DFT results

r²SCAN run on Pt3Se2 (R32) finished: V/N = 18.8 Å³ per atom
LDA run on Li2MgSiS2Se2 (Pm), ordered, space group Pm, 58% unlike pairs (remark: doubtful: it includes the strain energy of another functional's geometry) finished: configurational energy (C2 ordering taken as zero) = 2.807 meV atom⁻¹
HSE06 run on IrV4Nb (F-43m) finished: calculated band gap Eg = 0.00 eV
PBEsol+DMFT run on TaTi3C3 (Cmcm) finished: calculated band gap Eg = 0.00 eV
PBEsol run on Zr2SrBaO6 (P4mm), in the BaSrTi2O6 lattice finished: calculated smallest direct gap = 3.452 eV
PET-OMat-S (machine-learned potential) run on W6Ni7 (R-3m), +0.5% biaxial strain in the (0001) plane finished: V/N = 13.1 Å³ per atom
rev-vdW-DF2 run on TlOBr (Pmmn) finished: V/N = 23.5 Å³ per atom
PET-MAD-S 1.6 (machine-learned potential) run on Si3As4 (P-43m), -1.5% uniaxial strain along [111] (remark: without LO-TO splitting) finished: highest Γ-point phonon frequency = 439 1/cm
LDA (VWN) run on Al2Cd2Se3Te2 (P-3m1), in the Mg2Al2Se3Te2 lattice finished: calculated band gap Eg = 0.72 eV
SOGGA run on InPd6Gd2 (P-3m1) finished: E_form = -0.68 eV/atom
BEEF-vdW run on Co6FeMn (Pmmm) (remark: doubtful: it includes the strain energy of another functional's geometry) finished: configurational energy (Cmmm ordering taken as zero) = -1.063 meV atom⁻¹
DD-PBE0 run on RhYH6 (R-3m) finished: calculated smallest direct gap = 2.732 eV
PBEsol run on BaRhO6Br (P312) (remark: doubtful) finished: direction-averaged optical dielectric constant = 12.40, zero-frequency electronic refractive index (directional average) = 3.522
LDA run on Nb3ZrO6 (R-3) (remark: doubtful: it includes the strain energy of another functional's geometry) finished: E_form = -3.11 eV/atom
r²SCAN run on In3Ga4Sb3As4 (R3m) finished: V/N = 27.8 Å³ per atom
PBEsol run on In2V3TiGe2 (P3m1) finished: density of states within about 0.2 eV of the Fermi energy = 0.847 states/eV per atom
r²SCAN run on OsNb3Zr (R3m) finished: calculated band gap Eg = 0.00 eV
rSCAN run on BiIn2As (P-4m2) finished: calculated band gap Eg = 0.00 eV
SG4 run on SnGa2GeO7 (Cm) finished: V/N = 12.1 Å³ per atom
RS-DDH run on Cs2ZnI4 (cesium tetraiodozincate) (P2_1/m) finished: calculated band gap Eg = 5.16 eV
PET-OMat-S+D3(BJ) (machine-learned potential) run on CdS (cadmium sulfide) (P3m1) finished: E_form = -0.68 eV/atom [measured: CdS (ZnS type): formation enthalpy -162 kJ/mol]
PBEsol run on L12 Ir3V, pressurized to 2 GPa finished: density of states within about 0.2 eV of the Fermi energy = 0.550 states/eV per atom, average Fermi velocity = 4.761 10⁵ m/s, G_Hill = 244.2 GPa, isotropic Young's modulus in the Voigt–Reuss–Hill (VRH) scheme = 599.5 GPa, elastic tensor component C11 = 613.2 GPa, elastic tensor component C12 = 243.4 GPa
MACE-MPA-0 (machine-learned potential) run on cubic perovskite SrNbO3 (Pm-3m), +2% biaxial strain in the (001) plane finished: ΔE vs. the undeformed cell = 11.76 meV atom⁻¹, average in-plane normal stress (+ tensile, − compressive) = 6.650 GPa
r²SCAN run on Co3WSi4 (R3) finished: E_form = -0.24 eV/atom
MS2 run on PtMnSe4 (C2/m) finished: largest local spin magnetic moment μ_spin = 3.109 μB
PBEsol run on In2WOF5 (I4mm), pressurized to 3 GPa finished: calculated band gap Eg = 0.00 eV
r²SCAN+SOC run on Cu3TlSe2 (C2/m), under biaxial strain of +3% in the (001) plane finished: ΔE vs. the undeformed cell = 6.480 meV atom⁻¹, average in-plane normal stress (+ tensile, − compressive) = 1.668 GPa
mBEEF run on Sb2RuFeO6 (P4/mmm) finished: density of states within about 0.2 eV of the Fermi energy = 0.280 states/eV per atom, spin polarization ratio near the Fermi energy = -50.54 %, largest local spin magnetic moment μ_spin = 4.052 μB
HSE06 run on Al3Pd2U (P6/mmm) (remark: not the ground state) finished: density of states within about 0.2 eV of the Fermi energy = 0.336 states/eV per atom, spin polarization ratio near the Fermi energy = -9.77 %, largest local spin magnetic moment μ_spin = 2.462 μB [measured: ordered moment 0.85 μB (hexagonal, for U)]
r²SCAN run on wurtzite indium nitride, +4.5% shear deformation between [11-20] and [1-100] finished: ΔE vs. the undeformed cell = 5.547 meV atom⁻¹, σ_shear = 2.527 GPa
rMS-RPBEl run on PdPtCoFe (Pmmm) finished: total magnetic moment per atom = 1.44 μB per atom
PBEsol+DMFT run on V3CP (Cmcm), under biaxial strain of +0.5% in the (001) plane finished: long-time d-shell moment in the paramagnet (maximum over sites) = 0.187 μB, maximum equal-time d-shell moment = 1.820 μB, quasiparticle mass renormalisation = 1.236